{"formula": "SnW₂S₈", "sg": "P-3m1, #164", "xc": "MS1", "remark": "doubtful: it includes the strain energy of another functional's geometry", "ΔH_f [eV/atom]": 0.00}
{"formula": "FePd3Ni2", "sg": "Cmmm", "xc": "PBEsol", "lowest zone-center optical phonon frequency (negative if imaginary) [cm^-1]": 133.9}
{"formula": "CrP2Se6", "sg": "R3", "case": "-1.5% biaxial strain in the (0001) plane", "xc": "rev-vdW-DF2", "volume [Å³/atom]": 23.5}
{"formula": "ScZr₄In", "sg": "Cmmm, #65", "xc": "r2SCAN", "ΔH_f [eV/atom]": -0.20}
{"formula": "Sn₂Ge₃Te₅", "sg": "R-3m, #166", "xc": "PET-OMat-S (machine-learned potential)", "lowest zone-center optical phonon frequency (negative if imaginary) [cm^-1]": -78.73}
{"formula": "Co₂Ti₃Al₃", "sg": "P4/mmm, #123", "xc": "r2SCAN", "electronic DOS in a window of about ±0.2 eV centered on the Fermi energy [states/eV per atom]": 0.628}
{"formula": "CrMoAs₂", "sg": "Pmc2₁, #26", "xc": "LAK", "electronic DOS in a window of about ±0.2 eV centered on the Fermi energy [states/eV per atom]": 0.642}
{"formula": "Sc₄AgNi₂Li", "sg": "R-3m, #166", "xc": "PET-OMat-S (machine-learned potential)", "c44 [GPa]": 25.69, "ν (Hill average)": 0.345, "longitudinal sound speed in the polycrystalline material [km/s]": 4.846, "polycrystalline transverse sound velocity [km/s]": 2.359, "θ_D from elastic constants [K]": 302.9}
{"formula": "MoTlOCl₄", "sg": "C2, #5", "case": "+3% uniaxial strain along [001]", "xc": "r2SCAN+rVV10", "volume [Å³/atom]": 23.7}
{"formula": "BaEuAg₂Cu₂Ge₄", "sg": "C222, #21", "xc": "PBEsol", "volume [Å³/atom]": 19.7}
{"formula": "CsNbCl3", "sg": "P63/mmc", "xc": "rSCAN", "remark": "doubtful: the k-mesh, or the interpolation on it, may be too coarse", "electronic DOS in a window of about ±0.2 eV centered on the Fermi energy [states/eV per atom]": 0.078}
{"formula": "Ca₂OsBiO₆", "sg": "R-3, #148", "xc": "r2SCAN", "volume [Å³/atom]": 13.8}
{"formula": "C₁₄H₄S₁₂", "sg": "P-1, #2", "case": "+1% uniaxial strain along [010]", "xc": "HSE06+D3", "calculated lowest direct bandgap [eV]": 2.163, "E_strained − E_unstrained [meV/atom]": 0.040, "stress along the uniaxial loading direction (positive for tension) [GPa]": 0.131}
{"formula": "As₈Te₃", "sg": "R-3m, #166", "case": "-1.5% biaxial strain in the (0001) plane", "xc": "rev-vdW-DF2", "electronic DOS in a window of about ±0.4 eV centered on the Fermi energy [states/eV per atom]": 0.217, "E_strained − E_unstrained [meV/atom]": 3.781, "mean biaxial stress (tension positive) [GPa]": -1.528}
{"formula": "Li₅IrO₄", "sg": "C2/m, #12", "xc": "HSE06", "net spin moment [μ_B/atom]": 0.20}
{"formula": "Cu₂SnSb", "sg": "P-6m2, #187", "case": "on the lattice of Ni2SnSb", "xc": "AM05", "remark": "doubtful", "Fermi-surface average of v_F [10⁵ m/s]": 9.279}
{"formula": "ZrSe3", "sg": "Cmcm", "case": "at 3 GPa", "xc": "HSE06+D3(BJ)", "calculated electronic band gap [eV]": 0.62, "observed": "ZrSe3 (ZrSe3 type, P21/m) at ambient pressure: optical gap = 1.2 eV (optical absorption)"}
{"formula": "PtZr₃Se₆Te₂", "sg": "P3m1, #156", "case": "at 4.5 GPa", "xc": "r2SCAN+rVV10", "length of lattice vector a [Å]": 3.761, "unit-cell parameter c [Å]": 22.94, "ρ [g/cm3]": 7.077, "average nearest-neighbor distance [Å]": 2.657, "avg. NN distance at the Pt site (6 neighbors) [Å]": 2.570}
{"formula": "V₂Ti₂O₇", "sg": "Fd-3m, #227", "xc": "BLYP", "remark": "doubtful: it includes the strain energy of another functional's geometry", "ΔH_f [eV/atom]": -2.66}
{"formula": "BaNi₂Ge", "sg": "P6₃/mmc, #194", "xc": "LDA", "volume [Å³/atom]": 19.3}
{"formula": "TiMoMn₄", "sg": "F-43m, #216", "xc": "MACE-MPA-0 (machine-learned potential)", "lowest zone-center optical phonon frequency (negative if imaginary) [cm^-1]": 76.35}
{"formula": "Y4Si5Ge3", "sg": "C2", "xc": "r2SCAN", "ΔH_f [eV/atom]": -0.56}
{"formula": "VWMoSe₆", "sg": "P3m1, #156", "xc": "r2SCAN", "largest single-site spin moment (m_max) [Bohr magnetons]": 1.086}
{"formula": "Ca₂In₃MnS₈", "sg": "R-3m, #166", "xc": "LDA", "remark": "doubtful", "volume [Å³/atom]": 22.3}
{"formula": "C₁₆H₄Cl₄N₄", "sg": "P-1, #2", "xc": "DSH", "calculated electronic band gap [eV]": 3.15}
{"formula": "antiperovskite Ba3SnO", "sg": "Pm-3m", "case": "-3% biaxial strain in the (001) plane", "xc": "WC", "calculated electronic band gap [eV]": 0.00}
{"formula": "PtCo₂Ni₂Si₁₀", "sg": "R3m, #160", "xc": "GFN1-xTB (tight binding)", "remark": "doubtful: it relaxed to a cell whose proportions differ from the given one's by over 8%", "volume [Å³/atom]": 15.6}
{"formula": "ZnGa3", "sg": "P4/mmm", "case": "+1% uniaxial strain along [110]", "xc": "AM05", "electronic DOS in a window of about ±0.2 eV centered on the Fermi energy [states/eV per atom]": 0.398, "Fermi-surface average of v_F [10⁵ m/s]": 11.82}
{"formula": "Mg3Y2Co2", "sg": "Cmmm", "xc": "HSE06", "calculated electronic band gap [eV]": 0.00}
{"formula": "HgCr₂O₄", "sg": "I4₁/amd, #141", "case": "-2% biaxial strain in the (100) plane", "xc": "r2SCAN", "largest single-site spin moment (m_max) [Bohr magnetons]": 2.417, "mean biaxial stress (tension positive) [GPa]": -4.833, "observed": "HgCr2O4 (Fd-3m): ordered moment = 1.74 μB (for Cr, assuming a single magnetic phase, at a low temperature, by neutron diffraction, on a polycrystal)"}
{"formula": "MnFe₂Sn", "sg": "P4/mmm, #123", "case": "on the lattice of MnFe2Al", "xc": "PBEsol", "electronic DOS in a window of about ±0.4 eV centered on the Fermi energy [states/eV per atom]": 0.967, "spin polarization near the Fermi level [%]": 25.20, "largest single-site spin moment (m_max) [Bohr magnetons]": 2.553}
{"formula": "CuCl₂", "case": "2D slab, +1.2% uniaxial strain in its plane, at right angles to a shortest lattice vector", "xc": "LDA", "remark": "doubtful", "work function φ [eV]": 6.76}